Simulation summary

When KBa7Bi4Sc4O24 (P-43m) is calculated with r²SCAN, the atomic volume is 14.7 Å^3/atom.
When Hg(NO3)2 (Ccce) is calculated with r2SCAN+D4, the atomic volume is 10.9 Å^3/atom.
When FeAlO3 (C2/m) is calculated with r2SCAN+U, the atomic volume is 10.1 Å^3/atom. As measured, FeAlO3 (Pna21) has a volume of 9.82 Å³/atom (30 K, diffraction).
When FeTi2VO6 (P1) is calculated with r2SCAN+U, the incompressibility is 187 GPa.
When Na3TmSi2O7 (P63) is calculated with r²SCAN (remark: 4f moments left out), the magnetic moment is 0.00 μB per atom.
We ran r²SCAN on Hf6Co16Ga7 (Fm-3m) and found that its max. atomic moment is 1.38 μB, its magnetization is 0.00 T, its modulus of the electron spin polarization P(E_F) is 0.00 % and its E(lowest non-FM order) − E(FM) is -28 meV per magnetic atom.
When a neutral oxygen vacancy (V_O) in orthorhombic perovskite lanthanum yttriate (O-rich conditions) is calculated with HSE06, the formation enthalpy is 6.57 eV.
We ran r2SCAN+rVV10 on the (001) surface of Cd5Zn(OH)S5Cl (P21/m) and found that its IE (semilocal DFT) is 7.20 eV and its electron affinity (semilocal DFT) is 5.34 eV.